Computed values

S₂I (C2/m, no. 12) | PBEsol+D3(BJ) | calculated minimum direct band gap: 0.847 eV
Ca₂SO (Pmma, no. 51) | r²SCAN | calculated minimum direct band gap: 1.439 eV
C₆H₁₀O₃ (P3₂, no. 145) | evGW@r2SCAN | calculated minimum direct band gap: 9.189 eV
Cu4Al2InBS8 (C2), -0.5% biaxial strain in the (001) plane | DD-r2SCANH | calculated minimum direct band gap: 2.749 eV
indium gallium zinc oxide (R3m, no. 160), under biaxial strain of +1.5% in the (101̄0) plane | GGA-PBEsol | calculated minimum direct band gap: 1.022 eV [measured: unstrained InGaZnO4 (R-3m): band gap 3.27 eV (powder, optical gap)]
Sc4SnSb2Se (I-42m) | HSE06 | calculated minimum direct band gap: 1.124 eV
PbZrO3 (P21/m), +1.2% uniaxial strain along [010] | HSE06 | calculated minimum direct band gap: 4.241 eV | elastic strain energy: 0.771 meV/atom | uniaxial stress (tension positive): 1.645 GPa
monoclinic barium bismuth oxide (C2/m, no. 12), +3% uniaxial deformation along [001] | GGA-PBEsol (remark: doubtful: the gap is so narrow that the bands may be crossed or inverted) | calculated minimum direct band gap: 0.895 eV